First-principles data

r2SCAN+rVV10 gives BaPd2Al in Pmmn a volume of 23.5 Å3/atom.

r2SCAN+rVV10 gives Ag3GeTe4 in I-42m a volume of 30.5 Å3/atom.

r2SCAN+U predicts that zircon-type terbium chromate(V) has a volume of 13.3 Å3/atom. As measured, it has a volume of 13.48 Å³/atom (diffraction).

DFT (r2SCAN) gives Fe4AlSi3 in R3 a volume of 11.3 Å3/atom.